formula; symmetry; case; method; calculated energy gap [eV]; expt.
orthorhombic Ti2NbGe2Si4; C222, orthorhombic; -; HSE; 0.00; -
monoclinic Ta2Nb2CN; Pm, monoclinic; on the lattice of Ta2V2CN; HSE; 0.00; -
CsKRb2Mg4As4; I4mm; -; r²SCAN+D3(BJ)-ATM+SOC; 1.66; -
Ga3VO7; R3m; -; sX-LDA; 4.99; -
Cd2HgZnS4; R3m; -; r²SCANh; 1.58; -
triclinic Zn2Hg4Se3S3; P1, triclinic; on the lattice of Cd2Hg4Se3S3; GGA-PBEsol; 0.00; -
trigonal NbMoSe3Te; P3m1, trigonal; -1% biaxial strain in the (0001) plane; LDA; 0.00; -
hexagonal RbICl2; P6_3/mmc, hexagonal; -; DD-RSH-CAM; 5.77; -
rhombohedral SnS2; R-3m, rhombohedral; -; HSE; 1.96; SnS2 (berndtite, P-3m1): band gap 2.1 eV
1T-HfS2; P-3m1; +0.75% biaxial strain in the (0001) plane; r²SCAN+rVV10; 1.38; unstrained HfS2 (1T layered, P-3m1): band gap 2.0 eV
ScIn6GaN8; P3m1; -; r²SCAN+SOC; 0.56; -
tetragonal Mg2CuGaSe4; I-42m, tetragonal; +2.4% uniaxial strain along [110], other dimensions held; HLE17; 1.73; -